With DFT (PBEsol), we obtain for Rb2GaH5 (I4mm) a heat of formation of -0.15 eV/atom.

With CHGNet 0.3.0 (machine-learned potential), we obtain for cesium sodium rhodium fluoride (Cs2NaRhF6) (#225) ((001) in-plane biaxial strain of +4.5%) an energy difference ΔE with respect to the unstrained lattice of 8.373 meV per atom and an avg. in-plane stress (+ = tension) of 1.592 GPa.

Calculations on Mg4ZnS4Te (#82) with rSCAN (remark: doubtful: it includes the strain energy of another functional's geometry) yield a heat of formation of -1.37 eV/atom.

Calculations on Rb2ZrBr6 (I4/m) with DFT (PBEsol) (remark: without LO-TO splitting) yield a highest phonon wavenumber at q = 0 (without LO–TO splitting) of 226 cm^-1.

Calculations on AgAlSeS (#9) with MACE-MPA-0 (machine-learned potential) yield a bulk elastic modulus of 54 GPa.

Calculations on Au4SbPBi2 (I-4) with DFT (PBEsol) (remark: without LO-TO splitting) yield a highest phonon wavenumber at q = 0 (without LO–TO splitting) of 420 cm^-1.

With HSE06 hybrid DFT, we obtain for CdAl2SeTe3 (P1) a heat of formation of -0.69 eV/atom.

Calculations on strontium pyrotantalate (#12) with HSE06 hybrid DFT yield a theoretical energy gap of 6.14 eV. When Sr2Ta2O7 (Cmcm) is measured, the band gap is 4.6 eV.

With DFT (PBEsol), we obtain for Cs2PbCl2At2 (#139) (at p = 1.5 GPa) an average volume per atom of 40.2 A^3/atom.

Calculations on Hf6TeSe3 (#38) with HSE12 yield a density of states within about 0.2 eV of the Fermi energy of 0.140 states/eV per atom.

With HSE06 hybrid DFT, we obtain for intermetallic VRuRhPt (#47) a heat of formation of -0.47 eV/atom.

With DFT (PBEsol), we obtain for strontium copper germanide (SrCuGe) (#109) a heat of formation of -0.41 eV/atom.